Computed values

crystal; space group; system; functional; remark; result; observed
ordered In0.75Al0.25P0.5Sb0.5; #6; -; DFT-HSE06; -; "computed max. energy gap near E_F 0.601 eV; computed E_gap (HOMO-LUMO) 0.601 eV"; -
Ta5Si3; #69; substitutional In on the Si site (10-fold site), 1 in every 12 substituted; DFT-r2SCAN; -; electronic DOS in a window of about ±0.4 eV centered on the Fermi energy 0.318 states/eV per atom; -
IrB; #63; (100) slab, 6.0 Å thick film; DFT (LDA); doubtful: it includes the strain energy of another functional's geometry; γ_surf 3.03 J/m2; -
Hf4B3C; #221; -; DFT-r2SCAN; -; volume 13.6 A^3/atom; -
tetradymite (Bi2Te2S); -; -; HSE06+D3(BJ); -; "computed max. energy gap near E_F 0.546 eV; computed E_gap (HOMO-LUMO) 0.546 eV"; band gap = 0.22 eV (polycrystal, from the Seebeck coefficient against temperature)
TaSr2RbO5; #71; (100) slab, 8.0 Å thick film; DFT-r2SCAN; -; electron affinity χ 0.78 eV; -
CoNbP; #189; (10-10) slab, 10.4 Å thick film; DFT-PBEsol; -; work function 3.86 eV; -
CaMg4Sn3; P4/mmm; Cd substituting for Mg, 6.25% Cd; AM05; -; electronic DOS in a window of about ±0.4 eV centered on the Fermi energy 0.273 states/eV per atom; -